Calculated properties

compound & space group & system & theory & average volume per atom [Å³/atom] & lab value \\
\hline
MnFeHfGa₂ & I-4m2 & - & r²SCAN & 15.4 & - \\
MnFeGe & P6₃/mmc & at 9 GPa & MACE-MPA-0 (machine-learned potential) & 11.6 & - \\
LaIBr & P2₁/m & - & rVV10 & 37.1 & - \\
Co₆PtGe₄ & P3m1 & - & PBEsol & 12.8 & - \\
TiPdGe & Pnma & at 10 GPa & PBEsol & 14.4 & TiPdGe (P-62m) at ambient pressure: volume 15.52 Å³/atom (293 K, diffraction) \\
ZrTiV₃Pt & R3m & - & HSE03 & 15.6 & - \\
NbSe₂ & Pa-3 & - & r²SCAN+D3(BJ) & 21.5 & NbSe2 (P-6m2): volume 21.56 Å³/atom (diffraction) \\
bcc Pb & - & +0.5% uniaxial strain along [001] & PET-MAD-S 1.6 (machine-learned potential) & 31.2 & unstrained Pb (Fm-3m): volume 30.32 Å³/atom (diffraction) \\
Mg4SeSTe2 & Aem2 & - & r²SCAN & 28.6 & - \\
Ti₆Fe₅Al & Immm & - & PBEsol & 12.9 & - \\
C₄HN₅ & P2₁/c & at 2 GPa & rVV10 & 11.1 & C4HN5 (P21/c) at ambient pressure: volume 12.72 Å³/atom (200 K, diffraction) \\
ZrAl3-type Pd3In & I4/mmm & -1% biaxial strain in the (110) plane & PBEsol & 15.5 & - \\
LiAlS₂ & R3m & - & r²SCAN & 17.2 & - \\
ScPb₂TaO₆ & P4/mmm & at 8 GPa & r²SCAN & 12.9 & - \\
GeSbTe3 & R3m & +1.5% biaxial strain in the (0001) plane & r²SCAN+rVV10 & 30.8 & - \\
SrCaFeN₂ & C2/m & -2.25% uniaxial strain along [100] & PBEsol & 16.7 & - \\
Cu4Zn3 & Immm & at 2.5 GPa & PBEsol & 11.9 & - \\
PbFCl-type LaSF & - & +1% biaxial strain in the (001) plane & LDA & 18.3 & unstrained LaSF (P4/nmm): volume 19.09 Å³/atom (diffraction) \\
Ti₂Au₂AlTl & P-4m2 & - & PBEsol & 19.6 & - \\
CsInBiH & P3m1 & +2% biaxial strain in the (0001) plane & BLYP & 39.0 & - \\
Ag2ZnSiO4 & Pc & - & PET-MAD-S 1.6 (machine-learned potential) & 13.0 & volume 12.98 Å³/atom (diffraction) \\
RbYIn₂Br₆ & R3 & - & r²SCAN & 39.5 & - \\
RhSn₂ & Cmce & +2% biaxial strain in the (010) plane & HSE12 & 20.6 & unstrained RhSn2 (I4/mcm): volume 19.37 Å³/atom (diffraction) \\
Hf₃In₂ & R-3m & at 2 GPa & rSCAN & 21.2 & - \\
Mg₄CdZnS₆ & P2/m & at 2 GPa & r²SCAN+D4 & 17.3 & - \\
Fe₃Ir₂Pt₄Ni₃ & P2/m & - & PET-OMat-S (machine-learned potential) & 13.5 & - \\
Hf2Ti2In & Pmmm & - & PET-OMAD-S (machine-learned potential) & 19.5 & - \\
Sc₂Au₂Cd₃ & C2/m & - & PET-MAD-S 1.6 (machine-learned potential) & 20.6 & - \\
FeSi-type RuSi & P213 & +0.75% biaxial strain in the (111) plane & PBEsol & 13.0 & - \\
RbPrS2 & R-3m & -0.75% biaxial strain in the (0001) plane & PBEsol & 27.9 & unstrained RbPrS2 (R-3m): volume 29.44 Å³/atom (293 K, diffraction) \\
C₄H₁₆Cl₆N₂Pt & Immm & at 2 GPa & PET-MAD-S 1.6+D3(BJ) (machine-learned potential) & 11.3 & - \\
B6As5Sb & Pm & -3% biaxial strain in the (100) plane & HSE06 & 13.6 & - \\